In the lab, Li2ZrO3 (C2/c) shows a smallest direct gap of 5.5 eV (powder, UV-vis diffuse reflectance). We ran r2SCAN+rVV10 on m-Li<sub>2</sub>ZrO<sub>3</sub> and found that its computed bandgap is 4.44 eV.